r²SCANh predicts that perovskite potassium copper fluoride (space group I4/mcm) has a spin moment of Cu of 0.79 μB. When KCuF3 (I4/mcm) is measured, the ordered moment is 0.54 μB (tetragonal polytype, I4/mcm, for Cu).
HSE06+D3 predicts that cubic Laves phase LaPt₂ has an energy of formation of -1.23 eV/atom.
DFT-LDA predicts that hcp thulium (space group P6₃/mmc) has a lattice constant a of 3.434 Å and a lattice constant c of 5.321 Å. In the lab, it shows a = 3.537, c = 5.562 Å (hcp, 293 K).
revPBE predicts that CsH2PO4 (space group P21/m) has a volume of 16.6 Å³/atom. In the lab, it shows a volume of 14.67 Å³/atom (diffraction).